Computed values

| formula | symmetry | system | method | remark | result | experiment |
|---|---|---|---|---|---|---|
| Na3AlOs2Si2O12 | I41/acd | - | r2SCAN meta-GGA | - | density 5.46 g/cm³; cohesive energy 5.49 eV/atom | - |
| Cu2Sb-type MnAlGe | P4/nmm | - | r2SCAN meta-GGA | - | largest atomic moment 2.56 μB; magnetisation 0.62 T; size of the spin polarisation at Fermi level 45 %; lead of parallel spins over the best other order 24 meV per magnetic atom | ordered moment 1.4 μB (powder, for Mn, neutron diffraction), saturation magnetisation 0.369 T (tetragonal, single crystal, 298 K, magnetization curves) |
| monoclinic NdPO4 | - | - | DD-RSH-CAM | 4f levels left out | calculated excess of the least direct gap over the band gap by DD-RSH-CAM 0.06 eV | - |
| rock-salt LaN | Fm-3m | - | r2SCAN meta-GGA | - | magnetic moment 0.0 μB/atom | - |
| AlTiSe3 | P21/m, no. 11 | - | r2SCAN+U+rVV10 | - | calculated band gap 0.5 eV | - |
| Li3CaV3O3H9F23 | P3 | start: r²SCAN | derived from DFT (r2SCAN) | - | band gap of the r2SCAN run from which G0W0 starts 3.97 eV | - |
| Ca5Si6O17·6H2O | Cm | - | r2SCAN+rVV10 | - | volume 10 Å³/atom | - |
| MoB2O6 | Cm | - | HSE06 hybrid DFT | - | calculated band gap 4.0 eV | - |